Simulation summary

Crystal	Space group	System	Method	Remark	Result	lab value
SnSe2	-	2D sheet	PBEsol	-	a 3.803 angstrom; ⟨d_NN⟩ 2.710 angstrom; thickness between the outermost atoms 3.177 angstrom	-
Sn2ZrS6	-	sheet	PBE	-	⟨d_NN⟩ 2.592 angstrom; thickness between the outermost atoms 2.936 angstrom; a 6.420 angstrom; average distance from the Zr site to its 6 nearest neighbors 2.606 angstrom	-
cubic RuSi2	Fm-3m	-	CHGNet 0.3.0 (machine-learned potential)	without LO-TO splitting	highest phonon wavenumber at q = 0 (without LO–TO splitting) 126 cm⁻¹	-
cubic Ba2AgSb	Fm-3m	applied [110]–[001] shear of +3.38%	PBE	doubtful: the k-points may have missed a band edge, or a crossing of bands	calculated bandgap energy 0.2 eV	-
trigonal InGa2BAs4	P3m1	-	PBE	-	heat of formation 0.0 eV per atom	-
monoclinic WMo4As4P	Cm	(001)-plane biaxial strain: +2.4%, cell clamped out of plane	PET-MAD-S 1.6 (machine-learned potential)	-	E_strain 24.97 meV per atom; ⟨σ_∥⟩ (tension positive) 9.969 GPa	-
tetragonal Be12Co	I4/mmm	biaxial ε_∥ = -0.5%, (001) plane	PBEsol	-	a 7.092 angstrom; c-axis lattice parameter 4.073 angstrom; crystal density 2.708 g cm⁻³; ⟨d_NN⟩ 2.111 angstrom; shortest Be–neighbor distance in the first coordination shell 2.036 angstrom; longest center-to-vertex distance in the Be coordination polyhedron 2.567 angstrom	unstrained Be12Co (I4/mmm): density 2.493 g/cm³ (X-ray density); unstrained Be12Co (ThMn12 type, I4/mmm): a = 7.237, c = 4.249 Å
CuAu-type InGaAs2	-	-	PBE	-	volume 27 Å³ per atom	-
paraelectric hexagonal YGaO3	-	-	rSCAN	-	direction-averaged hole mass m_h (harmonic mean) 1.184 m₀	-
Si-III	-	biaxial ε_∥ = -1.5%, (001) plane	PBE	-	volume 18 Å³ per atom	unstrained Si (Ia-3): volume 18.26 Å³/atom (diffraction)
rhombohedral GeGa2Te4	R3m	-	rVV10	doubtful	density of states N(E) averaged over approximately E_F ± 0.2 eV 0.300 states/eV per atom	-
trigonal PdAs2O6	P-31m	-	PBE	doubtful: it includes the strain energy of another functional's geometry	heat of formation -0.8 eV per atom	-
tetragonal NiRu	P4/mmm	-	PBE	-	density of states N(E) averaged over approximately E_F ± 0.2 eV 1.395 states/eV per atom; ⟨v_F⟩ 3.719 10⁵ m/s	-
monoclinic SnSSe	Cc	+1.6% strain along the [010] axis, no transverse cell relaxation	r²SCAN	-	electron effective mass 0.34 m₀	-
rhombohedral HfZr4S10	R-3m	-	PBE	-	heat of formation -1.3 eV per atom	-
orthorhombic NaLaHf2Se6	Amm2	-	PBE	-	crystal density 5.749 g cm⁻³; ⟨d_NN⟩ 2.680 angstrom; a 10.41 angstrom; lattice constant b 7.242 angstrom; c-axis lattice parameter 7.604 angstrom; average distance from the Se site to its 2 nearest neighbors 2.630 angstrom	-
orthorhombic MgCo2O4	Pmmn	biaxial ε_∥ = -2.4%, (100) plane	r²SCAN	-	electron effective mass 1.19 m₀	-
trigonal GeSi9C2	P3m1	biaxial ε_∥ = +2.25%, (0001) plane	GFN1-xTB (tight binding)	-	density of states N(E) averaged over approximately E_F ± 0.4 eV 0.074 states/eV per atom; E_strain 11.03 meV per atom; ⟨σ_∥⟩ (tension positive) 4.313 GPa	-
cubic BaSnO3	-	-1% axial strain in the [111] direction	CHGNet 0.3.0 (machine-learned potential)	without LO-TO splitting	highest phonon wavenumber at q = 0 (without LO–TO splitting) 531 cm⁻¹	BaSnO3 (cubic perovskite, Pm-3m): highest zone-centre phonon 723 cm⁻¹ (single crystal, LO3 mode, flux-grown, far-IR spectroscopy)
L10 NiPt	P4/mmm	-	BLYP	-	lowest optical phonon frequency at Γ (imaginary shown as negative) 158.8 cm⁻¹	-
monoclinic AgAlAs2P2	C2	-	PBEsol	-	shortest Al–neighbor distance in the first coordination shell 2.407 angstrom; longest center-to-vertex distance in the Al coordination polyhedron 2.541 angstrom	-
orthorhombic Sc3Co2Ge3	Cmcm	-	r²SCAN	-	a 4.009 angstrom; lattice constant b 9.853 angstrom; c-axis lattice parameter 13.22 angstrom; crystal density 5.986 g cm⁻³; ⟨d_NN⟩ 2.509 angstrom; shortest Ge–neighbor distance in the first coordination shell 2.304 angstrom	a = 4.078, b = 9.93, c = 13.243 Å (diffraction, on the paper's own axes)
β-Li2SO4	-	-0.75% axial strain in the [010] direction	r²SCAN	-	E_strain 0.130 meV per atom; uniaxial normal stress (compression negative) -0.447 GPa	-
Ga2B2N3P	Pmm2	on the lattice of Al2B2N3P	LDA	-	calculated minimum direct band gap 1.300 eV	-
cubic Pd2AgAu	Fm-3m	-	PBEsol	-	crystal density 13.69 g cm⁻³; ⟨d_NN⟩ 2.732 angstrom; a 6.309 angstrom; average distance from the Au site to its 8 nearest neighbors 2.732 angstrom	-
cubic Mo6PtSi	Pm-3	-	PBEsol	-	heat of formation -0.3 eV per atom	-
trigonal HfZrSnS6	P3m1	-	LDA	-	electron effective mass 0.48 m₀	-
tetragonal Cs2LaTa2O8	P4/mmm	-0.8% axial strain in the [100] direction	PBE	-	c-axis lattice parameter 15.46 angstrom; crystal density 6.321 g cm⁻³; ⟨d_NN⟩ 2.311 angstrom; shortest Cs–neighbor distance in the first coordination shell 3.245 angstrom; longest center-to-vertex distance in the Cs coordination polyhedron 3.355 angstrom; average strain perpendicular to the loading direction 0.147 %	-
hexagonal close-packed Re	-	-	rev-vdW-DF2	without LO-TO splitting	highest phonon wavenumber at q = 0 (without LO–TO splitting) 113 cm⁻¹	-
monoclinic Sc2CoMoO6	C2/m	-	SevenNet-l3i5 (machine-learned potential)	-	lowest optical phonon frequency at Γ (imaginary shown as negative) 28.49 cm⁻¹	-
Mg2Cr2Nb2O9	C2	-	PBE+U	-	volume 12 Å³ per atom	-
α-B2O3	P3_121	-	PBEsol	-	lowest optical phonon frequency at Γ (imaginary shown as negative) 112.1 cm⁻¹; mean electronic dielectric constant ε_∞ 2.894; polarization-averaged long-wavelength refractive index 1.701; refractive index difference n_e − n_o -0.018	refractive index 1.648 (hexagonal, at 589 nm), size of the birefringence 0.033 (hexagonal)